First-principles data

crystal  space group  case  experimental value  theory  remark  result
NiAu4Cu3  #47  neutral Cu on the Ni site, 32 atoms/cell  -  hybrid DFT (HSE06)  -  DOS near EF (about ±0.4 eV) 0.257 states/eV per atom
LaSi  #63  -  LaSi (Pnma): volume = 25.16 Å³/atom (diffraction)  hybrid DFT (HSE06)  -  volume per atom 25.5 Å³ per atom
Sr2Pt4Al3Si  #21  neutral Si on the Al site (4-fold site), 30 atoms/cell  -  DFT (PBEsol)  -  mean radial shift ⟨Δr⟩ of the defect's first neighbours (negative if inward) -0.063 Å; largest atomic shift in the host crystal 0.063 Å
ordered Mg0.75Zn0.25Se0.125S0.625Te0.25  #42  -  -  SevenNet-0 (machine-learned potential)  -  volume per atom 25.2 Å³ per atom
B2 YbIr  -  (110) surface, 11.6 Å slab  -  DFT (r2SCAN)  doubtful  DOS near EF (about ±0.2 eV) 3.819 states/eV per atom
Mg3Sc3CuGe2  #189  (10-10) surface, 18.1 Å slab  -  vdW-DF3-opt2  doubtful: it includes the strain energy of another functional's geometry  surface energy σ 1.38 J/m²
Sr2AuZn4Sn3  #21  substitutional Ag on the Zn site (site 2 of 3), 1/12 substitution  -  PET-OMat-S (machine-learned potential)  -  ΔE_sub -0.04 eV
MgNi2Al  #225  (110) surface, 8.3 Å slab  -  DFT (r2SCAN)  -  mean nearest-neighbour distance 2.478 Å; extent of the slab's atomic coordinates along the surface normal 6.833 Å; smallest interatomic separation 2.428 Å
PdPb2  #140  (100) surface, 17.2 Å slab  -  DFT (r2SCAN)  -  DOS near EF (about ±0.2 eV) 0.504 states/eV per atom
ordered In0.5Al0.5P0.25As0.75  #115  -  -  hybrid DFT (HSE06)  -  calculated widest DOS gap near the Fermi level EF 1.683 eV; calculated E_gap (HOMO-LUMO) 1.683 eV
NiMoB  #125  -  -  DFT (r2SCAN)  -  volume per atom 10.4 Å³ per atom
Sn3Ge3Si  #44  neutral Sn monovacancy (site 2 of 6), 28 atoms/cell  -  hybrid DFT (HSE06)  -  DOS near EF (about ±0.4 eV) 0.157 states/eV per atom
Rb2AuCl  R-3m  (10-10) surface, 5.4 Å film  -  r2SCAN+D3(BJ)  -  CBM depth below vacuum 1.56 eV
PbFCl-type NdSF  -  (100) surface, 9.7 Å slab  -  DFT (r2SCAN)  -  CBM depth below vacuum 4.76 eV
V4CoRu3  #229  -  -  r2SCAN+rVV10  -  volume per atom 13.0 Å³ per atom
TiSiO4  #113  neutral Ti on the Si site, 48 atoms/cell  -  hybrid DFT (HSE06)  -  mean radial shift ⟨Δr⟩ of the defect's first neighbours (negative if inward) 0.122 Å; largest atomic shift in the host crystal 0.151 Å
Ti4V3C2N5  #2  neutral vanadium monovacancy (next to 2 C and 4 N), 28 atoms per supercell, pure elements as reference  -  PET-MAD-S 1.6 (machine-learned potential)  -  defect formation enthalpy ΔHf 2.71 eV
Mg3Pt7  C2/m  -  -  DFT (PBEsol)  -  volume per atom 15.1 Å³ per atom
zinc-blende Si0.5Ge0.5  -  substitutional Se on the Ge site, 1/27 substitution  -  DFT (LDA)  doubtful: it includes the strain energy of another functional's geometry  ΔE_sub 1.11 eV
4H(a)-TaSe2  -  substitutional C on the Se site (site 1 of 4), 1/32 substitution  -  DFT (r2SCAN)  doubtful: it includes the strain energy of another functional's geometry  ΔE_sub 2.14 eV
Sc9ZrIn2  #123  substitutional Hf on the Sc site (site 2 of 4), 11.1% Hf doping  -  mBEEF  -  DOS near EF (about ±0.4 eV) 1.216 states/eV per atom
WAs2  #12  substitutional Bi on the As site (8-fold site), 1/24 substitution  -  r2SCAN+SOC  -  DOS near EF (about ±0.4 eV) 0.385 states/eV per atom
ordered Cd0.25Hg0.75S0.5Te0.5  #160  (11-20) surface, 4.4 Å slab  -  HISS  -  calculated Eg 2.44 eV
ordered Hf0.5Zr0.5S0.5Se1.5  #8  nanosheet, number of layers: 2  -  rVV10  -  energy of cleavage 0.40 J/m²